Calculated properties

* Na3BiO4 [P2/c]: DFT-PBEsol atomic volume 13 Å³/atom [lab value: volume = 13.08 Å³/atom (diffraction)]
* Ca2Rh6B [Fm-3m, cubic]: DFT-r2SCAN lattice constant a 8.137 angstrom, mass density 8.734 g/cm^3, average distance from each atom to its closest neighbor 2.277 angstrom, shortest interatomic distance 2.105 angstrom
* MgAu2Sn [P4/mmm, tetragonal], In-on-Au substitution (In_Au), 1 in 16: DFT-r2SCAN density of electronic states g(E) within roughly 0.4 eV on either side of the Fermi level 0.306 states/eV per atom
* Ti4GaC2S [P-6m2, hexagonal], Ge-on-Ga substitution (Ge_Ga), 1 in 4: PET-OMat-S (machine-learned potential) energy of substitution -0.4 eV
* HfNbCrN3 [C2/m]: DFT-r2SCAN (remark: not the ground state) magnetic moment per atom 0.4 μ_B/atom
* In2TeSe [P63mc, hexagonal]: rev-vdW-DF2 atomic volume 33 Å³/atom
* YZrPSe [R3m], neutral P vacancy, 28-atom cell, from the pure elements: PET-OMat-S (machine-learned potential) ΔE_f 4.0 eV
* CaYO4(010) surface [Cm, monoclinic], 7.5 Å film: SOGGA ionization energy 4.9 eV
* Y3NiGa3Sn2(10-10) surface [P-62m, hexagonal], 18.7 Å film: DFT-PBEsol electron work function 3.5 eV
* Si2SSe3 [Cm, monoclinic], Sb-on-Si substitution (Sb_Si), 12.5% Sb: r2SCAN+D3(BJ) (remark: doubtful: the k-mesh, or the interpolation on it, may be too coarse) net spin magnetization integrated over the cell 0.333 μ_B, maximum site-projected spin moment 0.081 μ_B
* BaLa2Zn3 [P4/mmm, tetragonal], neutral Zn-on-La antisite defect (Zn_La), 24-atom cell, from the pure elements: r2SCAN+SOC (remark: doubtful: it includes the strain energy of another functional's geometry) ΔE_f 1.0 eV
* AgZnGaTe3(010) surface [Cm, monoclinic], 10.8 Å film: HSE12 conduction band minimum below the vacuum level 3.5 eV
* TlTaSe3(001) surface [Pnma, orthorhombic], 22.1 Å film: DFT-HSE06 calculated direct band gap 0.985 eV
* Ni2PtAuBi6 [Pm, monoclinic]: DFT-HSE06 density of electronic states g(E) within roughly 0.4 eV on either side of the Fermi level 0.354 states/eV per atom, alloy formation enthalpy from the P21/m parent compounds NiAuBi3 and NiPtBi3 -2.932 meV per atom
* Ba2ZnGa3Al4 [P-4m2], neutral Al-on-Ga antisite (4-fold site), 30-atom cell, from the pure elements: DFT-HSE06 (remark: doubtful: it includes the strain energy of another functional's geometry) ΔE_f 0.2 eV
* ScCoPdAl [F-43m, cubic], neutral Co-on-Al antisite defect (Co_Al), 32-atom cell, from the pure elements: DFT-r2SCAN ΔE_f 2.1 eV
* FeBi2F8(110) surface [C2/m, monoclinic], 11.5 Å film: HISS maximum site-projected spin moment 3.615 μ_B
* Zn2TiO4 [P4322], Te substituting for Zn (6-fold site), 1 in 8: DFT-r2SCAN net spin magnetization integrated over the cell 2 μ_B, maximum site-projected spin moment 0.673 μ_B
* Y2Pt2Sn [P4/mbm, tetragonal]: DFT-r2SCAN formation energy from the elements -1.2 eV/atom
* Hf3TaRu4 [P4/mmm], neutral Ru vacancy (14-fold site), 32-atom cell: DFT-r2SCAN average outward displacement of the defect's nearest neighbors -0.032 angstrom, maximum host-atom displacement Δr_max 0.059 angstrom
* LaSc3O6 [R3], Sr substituting for La, 1 in 4: DFT-r2SCAN lattice constant a 5.535 angstrom, c lattice constant 14.38 angstrom, avg. dopant–NN distance (3 neighbors) 2.402 angstrom, volume change per atom 0.107 %
* MgTiN2(11-20) surface [R-3m, rhombohedral], 7.5 Å film: HISS calculated direct band gap 2.120 eV
* Ba6Sr2Pd(111) surface [Fm-3m, cubic], 21.6 Å film: DFT-PBEsol γ_surf 0.3 J/m2
* Zr2RhPt3Si4 [P-4m2, tetragonal], Hf-on-Zr substitution (Hf_Zr), 1 in 8: DFT-r2SCAN lattice constant a 3.860 angstrom, c lattice constant 10.66 angstrom, avg. dopant–NN distance (12 neighbors) 2.998 angstrom, volume change per atom -0.132 %